Computed values

Task: estimate the HSE result for In5P2As3 [I-4m2].
Answer: computed smallest valence-to-conduction band gap at the same k-point 0.739 eV
In the lab, In5P2As3 (alloy, F-43m) shows a band gap of 0.79 eV (film, 77 K, photoluminescence).

Q: What does PBEsol+SOC give for PbTiZrO$_2$ [No. 63]?
A: The near-Fermi-level density of states (DOS, window half-width ≈ 0.4 eV) is 0.626 states/eV per atom, the largest local spin magnetic moment μ$_{spin}$ is 0.767 μ_B and the maximum absolute local orbital moment is 0.021 μ_B.